Computed values

Ba2ZrTiO6 (space group P4mm) by DFT (PBEsol) => volume 14 Å³ per atom
Pt5CdAs (space group P4/mmm) by PET-OMat-S (machine-learned potential) => volume 17 Å³ per atom
ordered AlP0.5As0.5 (space group R3m) by DFT (PBE) => volume 22 Å³ per atom
Rb2NaAgTi2O6 (space group C2) by MACE-MPA-0 (machine-learned potential) => volume 16 Å³ per atom
ordered Sb2Se1.5Te1.5 (space group C2/m) by DFT (PBEsol) => volume 29 Å³ per atom
Al6AsP2Sb3 (space group P31m) by DFT (PBEsol) => volume 25 Å³ per atom
ScGa2AlO6 (space group R3) by MACE-MPA-0 (machine-learned potential) => volume 10 Å³ per atom
LaBi3Al4O12 (space group Im-3m) by MACE-MPA-0 (machine-learned potential) => volume 11 Å³ per atom
Nb3Ni8 (space group C2/m) by DFT (PBE) => volume 13 Å³ per atom
GeScSbTe4 (space group R3m) by rev-vdW-DF2 => volume 30 Å³ per atom
AgPS3 (space group C2/m) by PET-OMat-S (machine-learned potential) => volume 25 Å³ per atom [observed: volume = 21.13 Å³/atom (diffraction)]
Al4As3PO16 (space group I-4) by DFT (PBEsol) => volume 16 Å³ per atom
WTiO4 (space group Pmmm) by DFT (r2SCAN) => volume 11 Å³ per atom
GeSi5 (space group C2/m) by GFN1-xTB (tight binding) => volume 22 Å³ per atom
ordered Ga0.5Al0.5As0.25Sb0.75 (space group Pm) by PET-OMAD-S (machine-learned potential) => volume 27 Å³ per atom
ordered TlGaS0.5Se1.5 (space group P3m1) by r2SCAN+D3(BJ) => volume 27 Å³ per atom
zinc-blende CdTe (space group F-43m) by RPBE => volume 38 Å³ per atom [observed: volume = 34.01 Å³/atom (diffraction)]
ordered Al0.125In0.25Ga0.625As (space group Cm) by MACE-MPA-0 (machine-learned potential) => volume 25 Å³ per atom
AlBP2 (space group P-4m2) by PBEsol+D3 => volume 16 Å³ per atom
brucite (MgH2O2) by r2SCAN+D3(BJ) => volume 8 Å³ per atom [observed: volume = 8.15 Å³/atom (diffraction)]
RuRhAl2 (space group P4/mmm) by DFT (r2SCAN) => volume 13 Å³ per atom
Co2RhAl3 (space group P-3m1) by DFT (PBE) => volume 12 Å³ per atom
matlockite-type SrFBr by DFT (PBEsol) => volume 21 Å³ per atom
Be6TeS5 (space group Cm) by PET-MAD-S 1.6 (machine-learned potential) => volume 16 Å³ per atom
rock-salt CaO (space group Fm-3m) by DFT (PBEsol) => volume 14 Å³ per atom [observed: volume = 13.95 Å³/atom (298 K, diffraction)]
AgPtGa8 (space group C222) by DFT (r2SCAN) (remark: doubtful) => volume 19 Å³ per atom
ordered In0.125Ga0.125Al0.75P0.75As0.25 (space group Cm) by PET-MAD-S 1.6 (machine-learned potential) => volume 22 Å³ per atom
ordered Sn0.125Si0.375Ge0.5 (space group P-43m) by GFN1-xTB (tight binding) => volume 24 Å³ per atom
KNi2Se2 (space group I4/mmm) by DFT (r2SCAN) => volume 20 Å³ per atom [observed: volume = 20.49 Å³/atom (300 K, diffraction)]
ordered Mg0.75Cd0.125Hg0.125F2 (space group C2/m) by DFT (PBEsol) => volume 12 Å³ per atom
reidite (ZrSiO4) (space group I41/a) by rigid-ion Morse (force field) => volume 10 Å³ per atom [observed: volume = 10.09 Å³/atom (diffraction)]
AlIn5WO12 (space group P1) by DFT (r2SCAN) => volume 12 Å³ per atom